{"formula": "BiSbTe3", "sg": "R3m, #160", "xc": "HSE06", "computed energy band gap [eV]": 0.33}
{"formula": "GeSi11", "sg": "P3m1, #156", "xc": "r²SCAN", "volume [Å³ per atom]": 20.4}
{"formula": "CO2", "sg": "I-4m2", "xc": "PBEsol+D3(BJ)", "hole conductivity effective mass (directional harmonic mean) [m₀]": 2.086}
{"formula": "NaGaSe2", "sg": "I-42d", "xc": "PET-OMat-S (machine-learned potential)", "lowest ω_opt(Γ) (< 0 if imaginary) [1/cm]": 51.63}
{"formula": "PbSiP2", "sg": "P3m1, #156", "xc": "PBE", "remark": "doubtful: it includes the strain energy of another functional's geometry", "formation energy [eV atom⁻¹]": 0.06}
{"formula": "ZrPtS4", "sg": "P2/m, #10", "case": "uniaxial strain ε = +3% along [010]", "xc": "PBE+D3(BJ)", "hole conductivity effective mass (directional harmonic mean) [m₀]": 0.483, "strain energy E_s [meV per atom]": 7.677, "uniaxial stress σ (positive in tension) [GPa]": 4.271}
{"formula": "Ge3C", "sg": "P-6m2, #187", "xc": "GFN1-xTB (tight binding)", "C44 [GPa]": 23.74}
{"formula": "ordered Sb2Se1.5Te1.5", "case": "atomically thin sheet", "xc": "PBE", "remark": "doubtful", "hole conductivity effective mass (directional harmonic mean) [m₀]": 0.992}
{"formula": "Ga3Se2S", "case": "atomically thin sheet, in-plane strain: +3%, biaxial", "xc": "PBE", "average in-plane stress σ_2D (+ tensile, − compressive) [N/m]": 2.359}
{"formula": "cubic perovskite PbSnO3", "case": "at 6 gigapascals", "xc": "BLYP", "remark": "doubtful", "hole conductivity effective mass (directional harmonic mean) [m₀]": 1.512}
{"formula": "ordered Ta0.5Nb0.5P4", "sg": "P4/mmm, #123", "xc": "PET-OMat-S (machine-learned potential)", "arithmetic mean of the Voigt and Reuss shear moduli [GPa]": 60.68, "VRH Young's modulus [GPa]": 153.2, "Voigt-Reuss-Hill Poisson ratio ν_VRH": 0.262, "longitudinal sound speed in the polycrystalline material [km/s]": 6.080, "v_t (polycrystal) [km/s]": 3.451, "θ_D from the mean sound velocity [K]": 444.3}
{"formula": "Ta2MoLi", "sg": "Fm-3m, #225", "case": "in the Ta2MoZn lattice", "xc": "r²SCAN", "Fermi-level density of states [states/eV per atom]": 0.764}
{"formula": "calcite-type InBO3", "sg": "R-3c", "case": "-1% biaxial strain in the (0001) plane", "xc": "PBEsol", "static ε_r": 10.0}
{"formula": "ScPb2NbO6", "sg": "Pmm2", "case": "-4.5% biaxial strain in the (010) plane, other dimensions held", "xc": "PBE", "hole conductivity effective mass (directional harmonic mean) [m₀]": 0.459, "strain energy E_s [meV per atom]": 43.96, "mean in-plane stress (negative in compression) [GPa]": -12.34}
{"formula": "CaTi2Pb2", "sg": "P4/nmm, #129", "xc": "PET-OMAD-S (machine-learned potential)", "volume [Å³ per atom]": 25.3}
{"formula": "cubic CdS", "sg": "F-43m, #216", "case": "under biaxial strain of +3% in the (001) plane, other dimensions fixed", "xc": "PBE+D4", "computed energy band gap [eV]": 0.86, "measured": "unstrained CdS (zincblende, F-43m): band gap = 2.4 eV (300 K, direct)"}
{"formula": "HfGeSi2O8", "sg": "I-4m2, #119", "case": "under biaxial strain of +2% in the (110) plane, other dimensions fixed", "xc": "PBEsol", "hole conductivity effective mass (directional harmonic mean) [m₀]": 1.949, "strain energy E_s [meV per atom]": 11.75, "mean in-plane stress (negative in compression) [GPa]": 9.387}
{"formula": "HfTiVN3", "sg": "P3m1", "case": "at 16 GPa", "xc": "LDA", "computed energy band gap [eV]": 0.00}
{"formula": "1T-SnSe2", "sg": "P-3m1, #164", "case": "uniaxial strain ε = +1% along [1-100]", "xc": "LDA", "remark": "doubtful: the gap is so narrow that the bands may be crossed or inverted", "computed minimum direct band gap [eV]": 0.523, "measured": "unstrained SnSe2 (P-3m1): smallest direct gap = 1.62 eV (optical measurement)"}
{"formula": "MnFe2", "sg": "C2/m, #12", "case": "(010) plane strained biaxially by -1.6%", "xc": "MACE-MPA-0 (machine-learned potential)", "volume [Å³ per atom]": 10.4}
{"formula": "IrO2", "case": "atomically thin sheet, in-plane strain: +0.5%, biaxial", "xc": "PBEsol", "remark": "without LO-TO splitting", "highest Γ-point phonon frequency [1/cm]": 555}
{"formula": "Nb4VSe8", "sg": "P63/mmc, #194", "case": "at 8 gigapascals", "xc": "r²SCAN", "magnetic moment per atom [μ_B/atom]": 0.14}
{"formula": "CuO2", "sg": "Cmcm, #63", "xc": "PBE+D3(BJ)", "density of states within about 0.2 eV of the Fermi energy [states/eV per atom]": 0.968}
{"formula": "ZnO", "xc": "PBE+D3", "computed minimum direct band gap [eV]": 0.942, "measured": "band gap = 3.4 eV (0 K)"}
{"formula": "InNbC2", "sg": "P63mc", "case": "-1.2% biaxial strain in the (11-20) plane", "xc": "PBEsol", "remark": "doubtful", "electron effective mass [m₀]": 0.73}
{"formula": "ordered Si0.5Ge0.5", "sg": "I-4m2, #119", "xc": "PBEsol", "volume [Å³ per atom]": 16.7}
{"formula": "Cd2MgS3", "sg": "P3m1", "xc": "PBE0@PBE", "computed energy band gap [eV]": 3.28}
{"formula": "In5GaP6", "sg": "P-4m2, #115", "case": "uniaxial strain ε = +1% along [001]", "xc": "PBEsol", "strain energy E_s [meV per atom]": 0.391, "uniaxial stress σ (positive in tension) [GPa]": 0.605}
{"formula": "TiSiO4", "sg": "C2, #5", "case": "ε = +4.5% along [001], all other strain components zero", "xc": "r²SCAN", "mean nearest-neighbor separation [Å]": 1.695, "shortest Si nearest-neighbour distance [Å]": 1.613, "longest center-to-vertex distance in the Si coordination polyhedron [Å]": 1.627}
{"formula": "Li3ScF2Cl4", "sg": "I4/mmm", "xc": "PET-MAD-S 1.6 (machine-learned potential)", "remark": "without LO-TO splitting", "highest Γ-point phonon frequency [1/cm]": 849}
{"formula": "alpha-Ti", "xc": "MACE-MPA-0 (machine-learned potential)", "volume [Å³ per atom]": 17.3, "measured": "volume = 17.66 Å³/atom (diffraction)"}
{"formula": "La2TiFeO6", "sg": "R-3, #148", "case": "under biaxial strain of +2% in the (0001) plane, other dimensions fixed", "xc": "SevenNet-l3i5 (machine-learned potential)", "strain energy E_s [meV per atom]": 10.11, "mean in-plane stress (negative in compression) [GPa]": 6.099}